Computed values

Crystal; Space group; System; Theory; Calculated band gap Eg [eV]; experiment
ordered Cd0.5Zn0.5S0.5Se0.5; #156; -; HSE06@PBE; 2.19; Cd0.5Zn0.5S0.5Se0.5 (wurtzite, P63mc): band gap = 2.43 eV (film, 300 K, optical transmission)
antifluorite lithium selenide; -; -; HSEsol; 3.73; -
Nb (niobium); -; at 20 GPa; PBEsol; 0.00; Nb (Im-3m) at ambient pressure: band gap = 0 eV (a metal, no gap)
β-silicon carbide; -; -; HSE06@PBE; 2.27; band gap = 2.39 eV (3C, 298 K)
rock-salt strontium sulfide; -; at 2 GPa; HSE06; 3.33; SrS (Fm-3m) at ambient pressure: band gap = 4.1 eV (298 K)
LaN2; Fm-3m; -; r2SCAN; 0.00; -
NaMgAs (sodium magnesium arsenide); #129; -; HSE06; 1.78; -
CdZn2Te3 (cadmium zinc telluride); #119; -; AM05; 1.03; -
AlBN2; #115; +3% shear strain between [001] and [100]; HSE06@PBE; 3.93; -
YScIn2N4; I-4m2; -; r2SCAN; 1.57; -
CaCAs2; R-3m; -; PBEsol; 0.54; -
TiTaAg2; P-6m2; -; PBE; 0.00; -
ZnSe (zinc selenide); -; +0.75% biaxial strain in the (001) plane; PBEsol; 1.17; unstrained ZnSe (F-43m): band gap = 2.8 eV (0 K)
InP (indium phosphide); -; -2.25% uniaxial strain along [001], other dimensions held; GW (G0W0 from LDA); 1.32; unstrained InP (cubic (-43m), F-43m): band gap = 1.35 eV
GaBAs2; P-4m2; -; LDA; 0.26; -
HfZrCN; P4/mmm; -; PBE+SOC; 0.00; -
cubic BaF2; Fm-3m; -2% biaxial strain in the (111) plane; B3LYP; 9.17; unstrained BaF2 (Fm-3m): band gap = 10.6 eV
Li2PtAl; F-43m; -; optB88-vdW; 0.00; -
zinc-blende silver iodide; -; -; HSE06; 2.48; band gap = 2.91 eV (sphalerite, 4 K, direct)
Ir-Ni compound Ir3Ni; #187; -; PBEsol; 0.00; -
RuAl (ruthenium aluminide); #194; on the lattice of AgAl; PBE; 0.00; unstrained RuAl (Pm-3m): band gap = 0 eV (metallic, no gap)
BN; F-43m; +3% uniaxial strain along [110], other dimensions held; PBEsol; 3.96; unstrained BN (zincblende, F-43m): band gap = 6.4 eV (300 K)
Ni-Ru-Al compound NiRuAl2; #225; -; r2SCAN; 0.00; -
Y2C (diyttrium carbide); #166; +4.5% biaxial strain in the (0001) plane; PBEsol; 0.00; unstrained Y2C (R-3m): band gap = 0 eV (metallic, no gap)
Cs2AgSbCl6 double perovskite; Fm-3m; at 2 GPa; HSE06@PBE; 2.13; -
shandite-type Ni3Sn2S2; #166; at 5 GPa; PBE; 0.00; Ni3Sn2S2 (R-3m) at ambient pressure: band gap = 0 eV (metallic, no gap)
ZnHg3Te4; P-43m; -; PBEsol; 0.00; -
brucite MgH2O2; #164; at 6 GPa; PBEsol+D3(BJ); 5.04; -
zinc-blende aluminum phosphide; -; at 0.5 GPa; HSE06; 2.36; AlP (F-43m) at ambient pressure: band gap = 2.45 eV (300 K, indirect)
HfSiC2; #160; +1% biaxial strain in the (0001) plane; PBEsol; 1.20; -
Rb4IF3; #221; -; HSE06@PBE; 5.50; -
Ru-Rh compound RuRh; #164; -; r2SCAN; 0.00; -